Task: estimate the HSEsol result for the (110) face of CsCl-type potassium iodide (slab thickness = 6.1 Å).
Answer: calculated band gap 4.05 eV
As measured, bulk KI (Fm-3m) has a band gap of 6.3 eV (direct).

Q: What does SCAN give for stannous oxide (SnO) (Pmn21, No. 31)?
A: The calculated band gap is 1.67 eV.
Experimentally, SnO (P4/nmm) has a band gap of 0.7 eV (indirect, optical absorption).

Task: estimate the HSE06@PBE result for Rb4MoS4 (P-43m, No. 215) (remark: doubtful: the k-points may have missed a band edge, or a crossing of bands).
Answer: calculated band gap 1.44 eV

Task: estimate the PBE result for ordered Hf0.5Ti0.5O2 (P2/c, No. 13).
Answer: calculated band gap 2.86 eV
Experiment gives Hf0.5Ti0.5O2 (orthorhombic, Pbcn) an optical gap of 3.42 eV (nanostructure, nanocrystalline sputtered film, allowed indirect transition, optical transmission).

Q: What does HSE06@PBE give for the (0001) face of β-germanium(IV) nitride (P63/m, No. 176) (slab thickness = 7.7 Å)?
A: The calculated band gap is 2.03 eV.

Task: estimate the PBE result for the (100) face of Ti3CN2 (P21/m, No. 11) (slab thickness = 10.5 Å).
Answer: calculated band gap 0.00 eV

Task: estimate the LDA result for the (10-10) surface of 2H-SiC (P63mc) (10.7 Å film, hydrogen-capped).
Answer: calculated band gap 2.62 eV
Experimentally, bulk SiC (2H, P63mc) has a band gap of 3.2 eV.

Q: What does HSE06@PBE give for ordered SnS0.5Se0.5 (Pmc21, No. 26)?
A: The calculated band gap is 0.89 eV.

Q: What does HSE06 give for HfZrO4 (Pc)?
A: The calculated band gap is 5.54 eV.

Q: What does PBEsol give for the (11-20) face of PbAs2O6 (P-31m, No. 162) (slab thickness = 5.0 Å)?
A: The calculated band gap is 3.21 eV.

Q: What does GLLB-SC give for GaB2As3 (Cmc21, No. 36)?
A: The calculated band gap is 1.32 eV.

Task: estimate the PBE+D3(BJ) result for Au2Hg6S3O (Pmm2, No. 25).
Answer: calculated band gap 0.00 eV

Q: What does PBEsol give for the (100) face of D022 Pd3In (slab thickness = 6.1 Å)?
A: The calculated band gap is 0.00 eV.

Task: estimate the WC result for NiCu2 (Immm).
Answer: calculated band gap 0.00 eV

Q: What does PBE give for yttrium orthoniobate (YNbO4) (P2/c, No. 13)?
A: The calculated band gap is 3.44 eV.
When YNbO4 (C2/c) is measured, the optical gap is 4.4 eV (at an unstated temperature, from Tauc plots of transmittance, on a single crystal).

Q: What does HSE06@PBE give for W2MoS3Se3 (Cm)?
A: The calculated band gap is 1.31 eV.

Q: What does HSEsol give for Zn6AsP2Br3 (P2)?
A: The calculated band gap is 1.17 eV.

Q: What does HSE06 give for the (11-20) face of ordered Ge0.75Si0.25 (P3m1, No. 156) (H-terminated 5.9 Å slab)?
A: The calculated band gap is 2.71 eV.

Q: What does PBE give for the (11-20) face of lithium aluminum disulfide (LiAlS2) (R3m, No. 160) (slab thickness = 9.5 Å)?
A: The calculated band gap is 2.14 eV.

Task: estimate the HSE06@PBE result for the (100) face of ordered AlP0.6As0.4 (Imm2, No. 44) (slab thickness = 7.9 Å).
Answer: calculated band gap 2.01 eV

Task: estimate the HSE06@PBE result for a freestanding sheet of gallium monosulfide (GaS) (R-3m, No. 166) (3L).
Answer: calculated band gap 2.63 eV
Experiment gives GaS (3-layer polytype, R-3m) a band gap of 2.55 eV (film, room-temperature photoluminescence).

Task: estimate the WC result for ordered Hf0.5Ti0.5Si2 (F222, No. 22).
Answer: calculated band gap 0.00 eV

Task: estimate the PBE0@PBE result for arsenic(III) telluride (As2Te3) (C2/m, No. 12) (remark: doubtful: the step to a band edge, which was taken from another method's bands, may not hold here).
Answer: calculated band gap 0.96 eV
As measured, it has a band gap of 1.0 eV (298 K).

Task: estimate the PBEsol result for Mg2GeSiN4 (P21, No. 4).
Answer: calculated band gap 3.42 eV

Q: What does LDA give for the (100) face of CoPtGeSi (P21, No. 4) (slab thickness = 9.5 Å)?
A: The calculated band gap is 0.00 eV.

Q: What does PBE+D3(BJ) give for a freestanding sheet of RhAsI (P3m1, No. 156) (1 monolayer)?
A: The calculated band gap is 0.00 eV.

Q: What does PBE+D3(BJ)+U give for ordered Cd0.5Zn0.5Se (P3m1, No. 156)?
A: The calculated band gap is 0.82 eV.
When Cd0.5Zn0.5Se (alloy, F-43m) is measured, the band gap is 2.1 eV (experimental value quoted from Adachi's 2009 compilation).

Q: What does LDA give for ScIn3Ga2N6 (Cm, No. 8)?
A: The calculated band gap is 0.79 eV.

Q: What does HSE06 give for a freestanding sheet of BiSb3TeSe5?
A: The calculated band gap is 1.00 eV.

Task: estimate the r2SCAN result for the (010) surface of WSiGe (Pmmn) (16.1 Å film).
Answer: calculated band gap 0.00 eV

Task: estimate the r2SCAN result for Sn2Si3C4Ge (R3m, No. 160).
Answer: calculated band gap 0.00 eV

Q: What does PBEsol give for the (11-20) face of NiTeSe (P3m1, No. 156) (slab thickness = 3.7 Å) (remark: doubtful: the gap is so narrow that the bands may be crossed or inverted)?
A: The calculated band gap is 0.06 eV.